Computed values

MS2 predicts that CdO (space group Fm-3m) has an atomic volume of 12.9 Å^3/atom. Measurements on it find a volume of 12.94 Å³/atom (diffraction).
vdW-DF2 predicts that chromium tribromide (space group R$\bar{3}$) has an atomic volume of 29.4 Å^3/atom. When it is measured, the volume is 25.74 Å³/atom (diffraction).